Computed values

[vdW-DF2] CeRhIn5 (P4/mmm, #123): density of states within about 0.4 eV of the Fermi energy = 0.972 states/eV per atom, DOS spin polarization near EF = 39.49 %, largest local spin magnetic moment μ_spin = 0.738 Bohr magnetons [expt.: ordered moment = 0.54 μB (tetragonal HoCoGa5-type, single crystal, for Ce, 1.5 K, unpolarized single-crystal neutron diffraction)]
[HSE] Sr4Sb2O (I4mm), (100) surface, 4.9 Å film: calculated E_gap = 1.18 eV
[LDA] Ga2GeTe (I-42d), (110) surface, 12.6 Å film: VBM depth below vacuum = 4.78 eV
[r²SCAN] InAl5Sb6 (P3m1): calculated largest gap near EF = 1.190 eV, calculated energy gap between occupied and unoccupied states = 1.190 eV